trigonal MgB₂I₈ (space group P3̄m1, trigonal) was studied in PBE+D3(BJ) (remark: doubtful), where its hole mass (harmonic mean over directions) equals 1.271 m_e. trigonal SrCaCd₄Sb₄ (space group P3̄m1, trigonal) (under biaxial strain of -1% in the (0001) plane) was studied in PBEsol, where its energy relative to the unstrained cell equals 1.893 meV/atom and its mean in-plane stress, positive in tension equals -0.970 GPa. Within LDA, tetragonal V₂RuFe (space group P4/mmm, tetragonal) is found to have a calculated band gap of 0.00 eV. trigonal Ca₂PbBr₆ (space group P3̄m1, trigonal) was studied in PBEsol, where its hole mass (harmonic mean over directions) equals 0.917 m_e. Pb5Se2Te3 (space group C2/m) was studied in PBEsol (remark: doubtful), where its mean electron mass equals 0.13 m_e. brownmillerite Sr₂In₂O₅ ([100] axis strained uniaxially by -0.8%) was studied in PBEsol, where its volume equals 15.5 Å³/atom. As measured, unstrained Sr2In2O5 (Ima2) has a volume of 15.46 Å³/atom (diffraction). Within PBE, monoclinic Mg₂SnSiN₄ (space group C2, monoclinic) is found to have a mean electron mass of 0.25 m_e. tetragonal Ba₂ZrSnO₆ (space group P4/mmm, tetragonal) ([001] axis strained uniaxially by -1%) was studied in PBEsol, where its mean transverse strain equals 0.228 %.